Simulation summary

DFT-PBE predicts that NaCl-type calcium selenide (under biaxial strain of -1% in the (001) plane) has a calculated VBM–CBM gap of 1.92 eV. As measured, unstrained CaSe (Fm-3m) has a band gap of 3.85 eV.
DFT-PBEsol gives calcium magnesium nitride (P$\bar{3}$m1) (remark: without LO-TO splitting) a maximum zone-center phonon frequency (no LO-TO splitting) of 494 cm⁻¹.
DFT-PBE gives TaNbC$_{2}$ (P$\bar{3}$m1) (remark: without LO-TO splitting) a maximum zone-center phonon frequency (no LO-TO splitting) of 599 cm⁻¹.
DFT-PBE gives zinc-blende ZnO a directional harmonic mean hole mass ⟨1/m$_{h}$*⟩⁻¹ of 0.379 m₀. Experimentally, ZnO (P63mc) has a hole mass of 0.59 m_e (overall value).
PET-OMat-S (machine-learned potential) predicts that zinc-blende ZnSe (-0.8% axial strain in the [001] direction) has an E(ε) − E(0) of 0.213 meV/atom and a uniaxial stress (+ tensile, − compressive) of -0.363 GPa.
DFT (LDA) predicts that Ga$_{2}$AlP$_{2}$N (I$\bar{4}$m2) has a directional harmonic mean hole mass ⟨1/m$_{h}$*⟩⁻¹ of 0.258 m₀.
DFT-PBEsol gives dolomite CaMgC$_{2}$O$_{6}$ (P = 3 GPa) (remark: without LO-TO splitting) a maximum zone-center phonon frequency (no LO-TO splitting) of 1458 cm⁻¹. When CaMgC2O6 (R-3) at ambient pressure is measured, the highest zone-centre phonon is 1441 cm⁻¹ (295 K, Raman).
DFT-PBEsol predicts that RuCu$_{2}$Al (F$\bar{4}$3m) (in the unit cell of NiCu$_{2}$Al) has a mean magnitude of the group velocity on the Fermi surface of 5.556 10⁵ m/s, a direction-averaged Drude plasma frequency of 5.004 eV and a bulk resistivity × MFP, directional mean of 12.48 10⁻¹⁶ Ω m².